First-principles data

We ran HISS on the cobalt silicide Co<sub>3</sub>Si in P6<sub>3</sub>/mmc and found that its density of states within about 0.4 eV of the Fermi level is 0.451 states/eV per atom.

We ran rev-vdW-DF2 on a 2D sheet of CrS<sub>8</sub>Sb<sub>3</sub> in R-3m (1-layer) and found that its density of states within about 0.2 eV of the Fermi level is 0.364 states/eV per atom, its spin polarisation near the Fermi level is 2.73 % and its largest spin moment on one atom is 2.165 μB.

When TaIr3Si2 in P4/mmm is calculated with HISS, the density of states within about 0.4 eV of the Fermi level is 0.310 states/eV per atom.

We ran DFT-HSE06 on the (100) surface of CaRhBi in Pnma (14.6 Å film) and found that its work function is 4.1 eV.

When intermetallic Mg<sub>5</sub>Au<sub>3</sub> in I4/mcm is calculated with DFT-PBEsol, the density of states within about 0.4 eV of the Fermi level is 0.270 states/eV per atom.

When the francium yttrium lutetium sulfide Fr<sub>3</sub>Y<sub>2</sub>LuS<sub>6</sub> in C2/m is calculated with DFT-PBEsol, the bulk modulus is 46 GPa.

We ran N12 on Pd2Cd3In3 in Amm2 (remark: doubtful: it relaxed to a cell whose proportions differ from the given one's by over 8%) and found that its volume is 20 Å³ per atom.

When Cd<sub>2</sub>Hg<sub>2</sub>S<sub>3</sub>Se<sub>2</sub>Zn in Cm is calculated with DFT-PBEsol, the volume is 25 Å³ per atom.

We ran r2SCAN-L on gallium on the germanium site (Ga<sub>Ge</sub>) (site 2 of 2) in GeSi<sub>5</sub>Sn<sub>2</sub> in P3m1 (1 in every 6 substituted) (remark: doubtful: it includes the strain energy of another functional's geometry) and found that its substitution energy is 0.1 eV.

We ran DFT-HSE06 on intermetallic W<sub>6</sub>Ni<sub>7</sub> in R-3m and found that its calculated band gap is 0.0 eV.

We ran SOGGA11 on a neutral vacancy on the vanadium sublattice (v<sub>V</sub>) (next to 12 V and 2 Zn) in intermetallic V<sub>8</sub>Zn in I4/mmm (periodic cell with 27 atoms) and found that its density of states within about 0.4 eV of the Fermi level is 1.344 states/eV per atom.

We ran AM05 on a (010)-oriented slab of intermetallic Y<sub>2</sub>Ni<sub>2</sub>Sn (around 11 angstroms thick, outermost nickel swapped out for gold) and found that its work function is 3.7 eV.

We ran DFT-PBEsol on the (100) face of intermetallic Ta<sub>2</sub>Sn in I4/mmm (8.8 Å thick film) and found that its density of states within about 0.2 eV of the Fermi level is 0.684 states/eV per atom.

When a neutral vacancy on the bromine sublattice (V<sub>Br</sub>) in a sheet of AgBrCl (vs. pure elements, 36 atoms/cell) is calculated with DFT (LDA) (remark: doubtful: it includes the strain energy of another functional's geometry), the formation energy is 1.2 eV.

We ran DFT-HSE06 on the (100) face of intermetallic FeNi<sub>4</sub>Al in C2/m (11.4 Å thick film) and found that its density of states within about 0.2 eV of the Fermi level is 0.291 states/eV per atom, its spin polarisation near the Fermi level is -12.15 % and its largest spin moment on one atom is 3.402 μB.

When phosphorus on the nitrogen site (P<sub>N</sub>) (site 1 of 2) in scandium nitride Sc<sub>5</sub>N<sub>4</sub> in R-3m (6.25% P-doped) is calculated with DFT-PBEsol, the density of states within about 0.4 eV of the Fermi level is 0.303 states/eV per atom.

When the (001) face of strontium phosphide SrP<sub>2</sub> in P2<sub>1</sub>/c (8.9 Å thick film) is calculated with DFT-r2SCAN (remark: doubtful: the cells may differ in a second way, such as a distortion that only some of them made, so their differences needn't come from the stated change), the calculated smallest direct gap is 0.574 eV. Experimentally, bulk SrP2 (P21/c) has a smallest direct gap of 1.5 eV (UV-vis spectroscopy).

We ran DFT-r2SCAN on PtAuGa2 in Pmc21 and found that its density of states within about 0.2 eV of the Fermi level is 0.270 states/eV per atom.

We ran DFT-r2SCAN on the (010) face of K<sub>2</sub>PbSeTe in P2<sub>1</sub>/m (6.8 Å thick film) and found that its surface energy is 0.3 J/m².

When a neutral Zn vacancy (site 2 of 2) in Mg2Zn2STe3 in Pm (32-atom cell) is calculated with DFT-r2SCAN (remark: doubtful: the moment doesn't fit the electron count, so bands are partly filled on this k-mesh), the calculated widest gap near the Fermi level is 2.043 eV and the calculated gap between filled and empty levels is 0.000 eV.

We ran DFT-HSE06 on phosphorus on the nitrogen site (P<sub>N</sub>) in β-NOTa (1 in every 16 substituted) and found that its lattice constant a is 5.003 Å, its lattice constant b is 5.061 Å, its lattice constant c is 5.215 Å, its mean distance from the doped site to its 4 nearest neighbours is 2.365 Å and its change in volume per atom is 2.293 %.

When intermetallic Ir<sub>4</sub>CuAlGa<sub>2</sub> in Amm2 is calculated with r2SCAN+SOC (remark: doubtful: it includes the strain energy of another functional's geometry), the energy of mixing from Ir4CuGa3 and Ir4CuAl3 in the I4/mmm structure is 2.788 meV/atom.

We ran HSEsol on intermetallic Mg<sub>2</sub>Sc<sub>2</sub>Pd<sub>5</sub>Pt<sub>7</sub> in I-42m and found that its density of states within about 0.4 eV of the Fermi level is 0.624 states/eV per atom and its energy of mixing from MgScPd6 and MgScPt6 in the P4/mmm structure is 8.097 meV/atom.

When yavapaiite-type BaHfO<sub>8</sub>P<sub>2</sub> is calculated with DFT-r2SCAN, the formation energy is -3.2 eV per atom.